crystal & space group & system & observed & theory & remark & result \\
\hline
cubic diamond (C) & - & biaxially strained by +1% in the (001) plane & unstrained C (Fd-3m): volume 5.67 Å³/atom (283 K, diffraction) & PBE+D3(BJ) & - & V/N 5.8 Å³/atom \\
ordered Sn0.25Si0.75 & #156 & biaxially strained by -2% in the (0001) plane & - & DFT-r2SCAN & - & theoretical bandgap energy 0.00 eV \\
2H-Ge & - & under 1.5 GPa & Ge (Fd-3m) at ambient pressure: Poisson's ratio 0.26 (296 K), longitudinal speed of sound 5.18 km/s (293 K), Debye temperature 362 K (value at 0 K); Ge (cubic, Fd-3m) at ambient pressure: transverse speed of sound 3.2 km/s & DFT-PBEsol & - & second-order elastic constant C44 38.81 GPa; νH 0.234; polycrystalline longitudinal sound velocity 5.034 km/s; polycrystalline transverse sound velocity 2.967 km/s; Debye temperature from elastic constants 347.9 K \\
NWZr & #156 & cell parameters taken from TiWN & - & DFT-r2SCAN & - & 300 K lattice-scattering resistivity in the basal plane 18.48 μΩ·cm; phonon-induced electrical resistivity in the c direction at 300 K 11.15 μΩ·cm; electron-phonon coupling constant λ 0.470; average distance an electron travels between collisions at 300 K 7.627 nm \\
BN & #216 & biaxially strained by +1% in the (111) plane & unstrained BN (F-43m): volume 5.91 Å³/atom (diffraction) & PET-OMat-S (machine-learned potential) & - & V/N 6.1 Å³/atom \\
ordered Cd0.5Zn0.5Te & #160 & - & - & DFT-PBEsol & - & bulk modulus 45 GPa \\
CaGe2 & #139 & - & - & DFT-r2SCAN & - & V/N 25.0 Å³/atom \\
Al5CuMoW & #123 & - & - & DFT-PBEsol & - & enthalpy of formation -0.20 eV atom⁻¹ \\
hawleyite (CdS) & - & +2.4% equibiaxial strain in (001), other strain components zero & - & DFT-PBEsol & doubtful & E(ε) − E(0) 9.839 meV/atom \\
Ti2CGa MAX phase & P63/mmc & - & - & DFT-PBEsol & - & DOS within ~0.2 eV of EF 0.332 states/eV per atom \\
Cu2O & #224 & uniaxially strained by +0.5% along [001] & unstrained Cu2O (cuprite, Pn-3m): highest zone-centre phonon 605 cm⁻¹ (single crystal, infrared reflectance with Kramers-Kronig transformation) & PBE+D3(BJ) & without LO-TO splitting & highest-frequency Γ mode without LO–TO splitting 641 cm-1 \\
TiW2 & #139 & - & - & DFT-PBEsol & - & Debye temperature from elastic constants 281.6 K \\
NaCl-type BaS & - & - & optical gap 3.88 eV (at an unstated temperature) & HSE06@PBE & - & theoretical bandgap energy 3.04 eV \\
BSb & #216 & - & - & GW (G₀W₀@PBE) & - & theoretical direct gap Eg,dir 3.321 eV \\
fluorite-type H2Sc & - & - & - & DFT-r2SCAN & - & DOS within ~0.2 eV of EF 0.223 states/eV per atom; avg. Fermi velocity vF 5.922 10⁵ m/s; direction-averaged ωp 4.846 eV; direction-averaged ρλ 12.65 10⁻¹⁶ Ω m² \\
rock-salt SSr & #225 & biaxially strained by -1.5% in the (001) plane & unstrained SSr (Fm-3m): volume 27.27 Å³/atom (diffraction) & PBE+D3(BJ) & - & V/N 26.2 Å³/atom \\